crystal, space group, system, functional, remark, result, experiment
BaAu4In6, P-6m2, "Au_In^0 (11-fold site), vs. pure elements, 33 atoms/cell", GGA-PBEsol, doubtful, ΔE_f 0.1 eV, -
Lu2Si2O7, P2_1/c, "V_O^0 (site 3 of 4), 44-site supercell", HSE, -, computed maximum gap around the Fermi energy 4.286 eV; computed electronic gap between occupied and empty levels 4.286 eV, "undoped Lu2Si2O7 (C2/m): optical gap = 7.15 eV (10 K, exciton peak in synchrotron VUV luminescence excitation)"
Ba2CuPoO6, Fm-3m, "Cu_Po^0, vs. pure elements, 40 atoms/cell", WC, doubtful, ΔE_f 2.5 eV, -
Sc5AsTe5, C2/m, "(100) surface, 12.0 Å film", r²SCAN, -, N(E) within ~0.2 eV of E_F 0.621 states/eV per atom, -
MnCo3Al4, P4/mmm, "(110) surface, 10.0 Å film", GGA-PBEsol, -, computed bandgap 0.0 eV, -
RhPt8, I4/mmm, -, GGA-PBEsol, -, cell volume per atom 15 Å³/atom, -
PbGaBO4, Pnma, "Ge substituting for Ga, 1 in 4", mBEEF, doubtful: it includes the strain energy of another functional's geometry, substitution energy E_sub 2.3 eV, -
SrMgAu2Ga2, P-3m1, "(10-10) face, d_slab = 11.6 Å", r²SCAN+SOC, doubtful: it includes the strain energy of another functional's geometry, γ_surf 1.2 J/m², -
Cu2SnP2, P-3m1, "(11-20) face, d_slab = 7.6 Å", r²SCAN, -, N(E) within ~0.2 eV of E_F 0.460 states/eV per atom, -
Rb2ThPbS4, P2/m, "Pb_Th^0, 32-site supercell", DD-r²SCANH, "doubtful: the k-mesh, or the interpolation on it, may be too coarse", computed maximum gap around the Fermi energy 2.731 eV; computed electronic gap between occupied and empty levels 0.000 eV, -
Ti2CrCN2, I4mm, "chromium-site vanadium, doped with 11.1% vanadium", GGA-PBEsol, not the ground state; doubtful, N(E) within ~0.4 eV of E_F 0.374 states/eV per atom; degree of spin polarisation around E_F 4.08 %; cell spin magnetic moment 16.6 μB; largest local magnetic moment (spin contribution) 1.985 μB, -
Nb3W3PtAl, R3, -, N12-SX, -, computed bandgap 0.0 eV, -